First-principles data

BiAlO3 (P63/mmc) | r2SCAN meta-GGA | volumetric mass density 7.369 g/cm³ | average nearest-neighbor distance ⟨dNN⟩ 1.963 Å | lattice parameter a 3.504 Å | length of lattice vector c 12.04 Å | average Bi-site bond length (6 nearest neighbors) 2.350 Å [experimental value: BiAlO3 (perovskite, R3c): density 8.201 g/cm³ (from unit-cell volume)]
tetragonal GaAl2PAs2 (I-4m2, tetragonal) | DFT-LDA | conduction-band effective mass 0.33 m_0
orthorhombic barium chloride (Pnma, orthorhombic), -3.6% (001) biaxial strain, out-of-plane dimension fixed | GGA-PBEsol | lowest optical-branch frequency at the BZ center (negative for an imaginary mode) 47.30 1/cm | mean electronic dielectric constant ε∞ 3.568 | mean long-wavelength refractive index 1.889 [experimental value: unstrained BaCl2 (α, Pnma): refractive index 1.73 (at 589 nm)]
LaFeO3 (Pnma) | GGA-PBEsol | mean atomic volume 11.2 Å3/atom [experimental value: volume 12.11 Å³/atom (diffraction)]
Hf3CN2 (C2/m) | PET-OMAD-S (machine-learned potential) | total energy with respect to the C2/m configuration with 44% unlike-atom pairs -3.096 meV per atom
rhombohedral In4Al3P7 (R3m, rhombohedral) | GFN1-xTB (tight binding) | elastic tensor component C44 25.43 GPa | νH 0.319 | Vickers hardness (empirical model) 4.269 GPa | speed of sound (longitudinal, polycrystalline) 5.354 km s⁻¹ | transverse elastic wave velocity in the polycrystal 2.760 km s⁻¹ | Debye characteristic temperature from elastic data 318.1 K
In4Se3S, two-dimensional (2D) nanosheet, biaxially strained in plane by +1.6% | GGA-PBE | conduction-band effective mass 0.19 m_0
α-iron, +1.2% uniaxial deformation along [001] | GGA-PBEsol | total magnetic moment per atom 2.11 μ_B/atom [experimental value: unstrained Fe (Im-3m): saturation moment per atom 2.22 μB (ground state)]
rhombohedral Ge3Sn (R3m, rhombohedral) | GGA-PBE | mean atomic volume 27.0 Å3/atom
BaAlGe (P-6m2), +0.75% biaxial strain in the (0001) plane | PBE+D3(BJ) | mean atomic volume 28.0 Å3/atom
InAl3As4 (P-4m2) | GGA-PBE | calculated minimum direct band gap 1.029 eV
B2 IrAl (Pm-3m, cubic), pressure: 2 GPa | r2SCAN meta-GGA (remark: doubtful) | DOS within ~0.2 eV of EF 0.202 states/eV per atom
monoclinic WRe2SnTe8 (Pm, monoclinic), pressure: 6 GPa | PBE+D3(BJ) | DOS within ~0.4 eV of EF 0.540 states/eV per atom
cubic tungsten(VI) oxide (Pm-3m, cubic), +2.4% isotropic strain within the (001) plane | TASK | calculated minimum direct band gap 2.158 eV [experimental value: unstrained WO3 (P21/c): smallest direct gap 3.5 eV (direct optical gap, photoelectrochemical)]
hexagonal ZrSiC2 (P63mc, hexagonal) | PET-OMat-S+D3(BJ) (machine-learned potential) | incompressibility 159 GPa
stannite Cu2CdSnTe4, pressure: 1 GPa | GGA-PBEsol | mean atomic volume 29.0 Å3/atom
Sc3InAl2N6 (C2) | r2SCAN meta-GGA | mean atomic volume 10.6 Å3/atom
Mg2Mn2N (P4/mmm) | DFT-LDA (remark: not the ground state) | total magnetic moment per atom 1.02 μ_B/atom
body-centered cubic silver | GGA-PBE | volumetric mass density 9.947 g/cm³ | average nearest-neighbor distance ⟨dNN⟩ 2.860 Å | lattice parameter a 3.302 Å | average Ag-site bond length (8 nearest neighbors) 2.860 Å [experimental value: Ag (Fm-3m): density 10490 kg/m³ (>99% pure)]
CdHg2SeTe2 (P3m1) | GGA-PBEsol | incompressibility 44 GPa
In2Ga2P3Sb (Amm2), -2.4% uniaxial strain along [100], other dimensions held | r2SCAN meta-GGA | strain energy Es 5.706 meV per atom | uniaxial stress (tension positive) -3.085 GPa
tetragonal Sr2LaNbO6 (P4/mmm, tetragonal) | SevenNet-0 (machine-learned potential) | mean atomic volume 16.4 Å3/atom
La2RuMnO6 (Fm-3m) | HSE06 hybrid DFT | largest on-site spin moment 2.440 μB
w-boron nitride (P63mc, hexagonal), -2.25% isotropic strain within the (0001) plane | GFN1-xTB (tight binding) (remark: without LO-TO splitting) | highest-frequency Γ mode without LO–TO splitting 1090 1/cm [experimental value: unstrained BN (hexagonal layered (h-BN), P63/mmc): highest zone-centre phonon 1365 cm⁻¹ (powder, Raman spectroscopy)]